{"compound": "HfMo₂Se₈", "space_group": "P3̄m1, #164", "method": "r²SCAN+D3(BJ)", "mean atomic volume [Å³/atom]": 28.3}
{"compound": "In4Te3", "space_group": "Pnnm", "system": "-3% biaxial strain in the (100) plane", "method": "r2SCAN meta-GGA", "mean atomic volume [Å³/atom]": 31.8, "expt.": "unstrained In4Te3 (Pnnm): volume = 31.62 Å³/atom (diffraction)"}
{"compound": "PtAuAg₁₀", "space_group": "Cm, #8", "system": "+1.6% strain applied along the [010] axis", "method": "PET-MAD-S 1.6 (machine-learned potential)", "mean atomic volume [Å³/atom]": 17.4}
{"compound": "wurtzite-stannite Cu2CdGeS4", "space_group": "Pmn21", "method": "HSE06 hybrid DFT", "mean atomic volume [Å³/atom]": 20.1, "expt.": "volume = 19.85 Å³/atom (diffraction)"}
{"compound": "C₃₀H₁₈", "space_group": "C2/c, #15", "system": "at 2 GPa", "method": "rVV10", "mean atomic volume [Å³/atom]": 9.1, "expt.": "C30H18 (C2/c) at ambient pressure: volume = 10.65 Å³/atom (296 K, diffraction)"}
{"compound": "BaCaAg₂Te₂F₂", "space_group": "P4mm, #99", "method": "GGA-PBEsol", "mean atomic volume [Å³/atom]": 22.1}
{"compound": "InSc2Al4N7", "space_group": "R3m", "system": "-1% biaxial strain in the (0001) plane", "method": "GGA-PBEsol", "mean atomic volume [Å³/atom]": 12.0}
{"compound": "TbMnSb₂", "space_group": "P4/nmm, #129", "system": "biaxially strained by +2.4% in the (001) plane", "method": "PET-OMat-S (machine-learned potential)", "mean atomic volume [Å³/atom]": 24.5}
{"compound": "beta-cristobalite SiO₂", "space_group": "I4̄2d, #122", "system": "biaxially strained by +1.2% in the (100) plane", "method": "r2SCAN meta-GGA", "mean atomic volume [Å³/atom]": 15.5, "expt.": "unstrained SiO2 (P3221): volume = 12.56 Å³/atom (diffraction)"}
{"compound": "LuSnO", "space_group": "P4/nmm, #129", "method": "MACE-MPA-0 (machine-learned potential)", "mean atomic volume [Å³/atom]": 19.2}
{"compound": "Ti₃MoAl₂", "space_group": "Cmmm, #65", "system": "biaxially strained by -1.5% in the (100) plane", "method": "r2SCAN meta-GGA", "mean atomic volume [Å³/atom]": 15.6}
{"compound": "Ga₃Al₃Sb₂PAs₃", "space_group": "Cm, #8", "system": "+1.5% strain applied along the [100] axis", "method": "r2SCAN meta-GGA", "mean atomic volume [Å³/atom]": 24.5}
{"compound": "Sr3PbCu2O6", "space_group": "P1", "system": "Cm order", "method": "HSE12s", "remark": "doubtful: this method may have relaxed the cell to another structure than the given one", "mean atomic volume [Å³/atom]": 14.8}
{"compound": "AuZn₅Ga₄", "space_group": "R3̄m, #166", "method": "r2SCAN meta-GGA", "mean atomic volume [Å³/atom]": 16.1}
{"compound": "SrCd₂As₂", "space_group": "P3̄m1, #164", "method": "MACE-MPA-0 (machine-learned potential)", "mean atomic volume [Å³/atom]": 26.5}
{"compound": "BaS", "space_group": "Pm-3m", "system": "at 1.5 GPa", "method": "GGA-PBEsol", "mean atomic volume [Å³/atom]": 26.3, "expt.": "BaS (Fm-3m) at ambient pressure: volume = 32.58 Å³/atom (diffraction)"}
{"compound": "Rh₅RuAl₆", "space_group": "Cmmm, #65", "method": "vdW-DF3-opt1", "mean atomic volume [Å³/atom]": 13.2}
{"compound": "RhIrNi₂Al₄", "space_group": "Pmm2, #25", "method": "r2SCAN meta-GGA", "mean atomic volume [Å³/atom]": 12.6}
{"compound": "TiNi₄", "space_group": "R3̄m, #166", "method": "r2SCAN meta-GGA", "mean atomic volume [Å³/atom]": 11.5}
{"compound": "K2TiN2", "space_group": "P-3m1", "method": "r²SCAN+SOC", "mean atomic volume [Å³/atom]": 18.5}
{"compound": "Sc₅Ag₄Al", "space_group": "P4/mmm, #123", "system": "biaxially strained by +1.5% in the (100) plane", "method": "r2SCAN meta-GGA", "mean atomic volume [Å³/atom]": 20.0}
{"compound": "Li2Nb2SeTe3", "space_group": "P3m1", "system": "at 4 GPa", "method": "CHGNet 0.3.0 (machine-learned potential)", "mean atomic volume [Å³/atom]": 20.1}
{"compound": "TiRh2B4", "space_group": "Immm", "method": "GGA-PBEsol", "mean atomic volume [Å³/atom]": 9.1}
{"compound": "Au₂HgSiS₃Se", "space_group": "Cm, #8", "method": "GGA-PBEsol", "mean atomic volume [Å³/atom]": 22.2}
{"compound": "Y3PBi2", "space_group": "P-3m1", "method": "SevenNet-0 (machine-learned potential)", "mean atomic volume [Å³/atom]": 28.2}
{"compound": "Y₅C", "space_group": "R3̄m, #166", "system": "-1.2% strain applied along the [11̄00] axis", "method": "MACE-MPA-0 (machine-learned potential)", "mean atomic volume [Å³/atom]": 27.6}
{"compound": "Sc₂SO₅", "space_group": "P1, #1", "system": "at 5 GPa", "method": "MACE-MPA-0 (machine-learned potential)", "mean atomic volume [Å³/atom]": 12.0}
{"compound": "MoRu₆", "space_group": "C2/m, #12", "system": "biaxially strained by -2.4% in the (001) plane", "method": "SevenNet-l3i5 (machine-learned potential)", "mean atomic volume [Å³/atom]": 14.0}
{"compound": "Y4CNS2", "space_group": "P2/m", "method": "GGA-PBEsol", "mean atomic volume [Å³/atom]": 17.7}
{"compound": "β-InSe", "space_group": "P63/mmc", "system": "-1% uniaxial strain along [0001]", "method": "HSE06+D3", "mean atomic volume [Å³/atom]": 30.0}
{"compound": "Zr₃CuAs", "space_group": "Cmcm, #63", "method": "HSE06 hybrid DFT", "remark": "doubtful: it relaxed to a cell whose proportions differ from the given one's by over 8%", "mean atomic volume [Å³/atom]": 20.5}
{"compound": "TiSn₃S₇Se", "space_group": "R3m, #160", "system": "-2% strain applied along the [0001] axis", "method": "PET-MAD-S 1.6 (machine-learned potential)", "mean atomic volume [Å³/atom]": 23.0}